{"formula": "trigonal Te", "sg": "P3₁21", "xc": "DFT-PBE", "volume [Å³/atom]": 34.6, "experimental value": "volume 34.00 Å³/atom (diffraction)"}
{"formula": "rhombohedral Al₂NbRu₄Ti", "sg": "R-3m", "case": "biaxially strained by -0.5% in the (0001) plane", "xc": "DFT-PBE", "volume [Å³/atom]": 14.4}
{"formula": "trigonal C₂PbSi", "sg": "P3m1", "case": "biaxially strained by -3% in the (0001) plane", "xc": "DFT (LDA)", "volume [Å³/atom]": 12.6}
{"formula": "hexagonal BCo₄Y", "sg": "P6/mmm", "xc": "PET-OMat-S (machine-learned potential)", "volume [Å³/atom]": 12.3, "experimental value": "volume 12.54 Å³/atom (diffraction)"}
{"formula": "tetragonal GeMoSi", "sg": "I4mm", "xc": "DFT-PBE", "volume [Å³/atom]": 14.5}
{"formula": "monoclinic Ag₅In₃O₄", "sg": "C2/m", "case": "at 5 gigapascals", "xc": "DFT-PBE", "volume [Å³/atom]": 16.7}
{"formula": "monoclinic GeN₈Si₅", "sg": "Pm", "case": "biaxially strained by -4.5% in the (001) plane", "xc": "GFN1-xTB (tight binding)", "volume [Å³/atom]": 11.0}
{"formula": "tetragonal SbSn", "sg": "P4/mmm", "case": "+1.5% [110] uniaxial strain", "xc": "DFT-r2SCAN", "volume [Å³/atom]": 29.0, "experimental value": "unstrained SbSn (Fm-3m): volume 28.79 Å³/atom (diffraction)"}
{"formula": "β-BiI", "case": "biaxially strained by +1.2% in the (100) plane", "xc": "r²SCAN+D3(BJ)", "volume [Å³/atom]": 41.4, "experimental value": "unstrained BiI (C2/m): volume 39.78 Å³/atom (diffraction)"}
{"formula": "CdSbS2Br", "sg": "C2/m", "case": "-1.5% uniaxial strain along [100]", "xc": "DFT-r2SCAN", "volume [Å³/atom]": 25.1, "experimental value": "unstrained CdSbS2Br (C2/m): volume 24.56 Å³/atom (293 K, diffraction)"}
{"formula": "ZrTi2VSi4", "sg": "Pmmm", "case": "at 6 GPa", "xc": "DFT-r2SCAN", "volume [Å³/atom]": 14.3}
{"formula": "tetragonal Hf₃N₇SiZr₃", "sg": "I4mm", "xc": "PET-OMAD-S (machine-learned potential)", "volume [Å³/atom]": 11.2}
{"formula": "GaAl2As3", "sg": "Cc", "xc": "PET-OMAD-S (machine-learned potential)", "volume [Å³/atom]": 22.9}
{"formula": "tetragonal FeMnSe₂", "sg": "P-4m2", "xc": "r²SCAN+rVV10", "remark": "doubtful", "volume [Å³/atom]": 18.5}
{"formula": "SiGe", "sg": "Pmma", "case": "-0.8% uniaxial strain along [001]", "xc": "GFN1-xTB (tight binding)", "volume [Å³/atom]": 23.0}
{"formula": "orthorhombic NbO₄V", "sg": "Cmmm", "xc": "PBEsol+U", "remark": "doubtful: the cell isn't fully relaxed", "volume [Å³/atom]": 11.1}